Simulation summary

| Crystal | Space group | Case | lab value | Functional | Remark | Result |
|---|---|---|---|---|---|---|
| (101) L10 NiFe surface | P4/mmm, tetragonal | d_slab = 12.3 Å | - | r2SCAN+rVV10 | doubtful: it includes the strain energy of another functional's geometry | surface energy 2.66 J/m2 |
| TaS2 | - | 2D slab | - | LDA | - | work function 6.15 eV |
| ordered Ge1.5Si1.5N4 | P-6, hexagonal | Bi dopant on a Ge site (Bi_Ge), 1 out of 6 | - | PBEsol | doubtful | net spin moment of the cell 0.332 μB; largest spin moment on one atom 0.067 μB |
| IrNiSi2 | Pmn21 | (100) surface, 12.2 Å film | - | optB88-vdW | doubtful: it includes the strain energy of another functional's geometry | surface energy 2.13 J/m2 |
| Ti5C2N3 | C2/m | P substituting for C, 1 in 6 | - | r2SCAN+D3(BJ)-ATM | - | density of states within about 0.4 eV of the Fermi level 0.338 states/eV per atom |
| HfWO4 | Cmmm, orthorhombic | - | - | PBE | - | bulk modulus 229 GPa |
| (11-20) wurtzite CdTe surface | P6_3mc, hexagonal | d_slab = 11.5 Å | CdTe (P63mc): band gap 1.47 eV (film, UV-Vis absorption) | HSE06@PBE | - | calculated smallest direct gap 2.213 eV |
| PbLi2Sn | Fm-3m | (110) surface, 7.4 Å film | - | PBE | - | work function 3.94 eV |
| (11-20) ordered Mg0.2Zn0.8S0.8Se0.2 surface | R3m, rhombohedral | d_slab = 5.8 Å | - | PBEsol | - | surface energy 0.54 J/m2 |
| Mg2Sc2AlGaO8 | Pm | - | - | r2SCAN+rVV10 | - | calculated band gap 4.48 eV |
| α-Mg3Bi2 | P-3m1, trigonal | Cu dopant on a Mg site (Cu_Mg) (6-fold site), 1 out of 18 | - | PET-MAD-S 1.6 (machine-learned potential) | - | substitution energy 2.08 eV |
| Bi5SbTe9 | Cm, monoclinic | neutral missing Te atom (V_Te) (site 2 of 6), 30-atom cell, chemical potentials of the pure elements | - | LAK | doubtful: it includes the strain energy of another functional's geometry | defect formation energy 1.01 eV |
| PbBr2 | - | 2D slab | - | HSE06 | - | calculated band gap 3.64 eV |
| FeCu3 | P4/mmm, tetragonal | - | - | PBE | - | lattice constant a 2.542 Å; lattice constant c 7.403 Å; density 8.553 g/cm³; mean distance to the nearest neighbour 2.542 Å; shortest distance between two atoms 2.542 Å |
| Sn4SiC4Ge | I-4 | - | - | r²SCAN | doubtful: it includes the strain energy of another functional's geometry | energy of mixing from Si5C4Ge and Sn5C4Ge in the I-4 structure 23.27 meV/atom |
| diamond-cubic Ge | - | - | volume 22.63 Å³/atom (298 K, diffraction) | PW91 | - | volume 23.9 Å³/atom |
| HfO2 | P42/nmc | under -3% of biaxial strain in the (001) plane | - | PBEsol | - | lattice constant a 3.446 Å; lattice constant c 5.210 Å |
| ZnV2O6 | C2, monoclinic | Ti dopant on a vanadium site (Ti_V), 1 out of 8 | - | r²SCAN | - | net spin moment of the cell 1 μB; largest spin moment on one atom 0.387 μB |
| ordered Hg0.5Zn0.5S | R3m, rhombohedral | neutral missing S atom (V_S) (next to 3 Hg and 1 Zn), 28-atom simulation cell | - | r²SCAN | - | mean outward shift of the defect site's first shell of neighbours -0.346 Å; largest shift of a host atom 0.652 Å |
| (11-20) GeMg2Se3 surface | P-3m1, trigonal | d_slab = 3.9 Å | - | PBEsol | - | calculated smallest direct gap 2.235 eV |
| tetragonal perovskite NaTaO3 | - | - | - | PBE | - | bulk modulus 138 GPa |
| SnGeS2 | - | sheet | - | PW91 | - | ionization energy 4.99 eV |
| LaY2Se3 | Immm | - | - | PBEsol | - | density 6.267 g/cm³; mean distance to the nearest neighbour 2.861 Å; lattice constant a 4.088 Å; lattice constant b 5.822 Å; lattice constant c 12.33 Å; mean distance from La to its 6 nearest neighbours 2.967 Å |
| Pa3Sb4 | I-43d | neutral Sb vacancy, 28-atom cell | - | r²SCAN | - | density of states within about 0.4 eV of the Fermi level 2.481 states/eV per atom |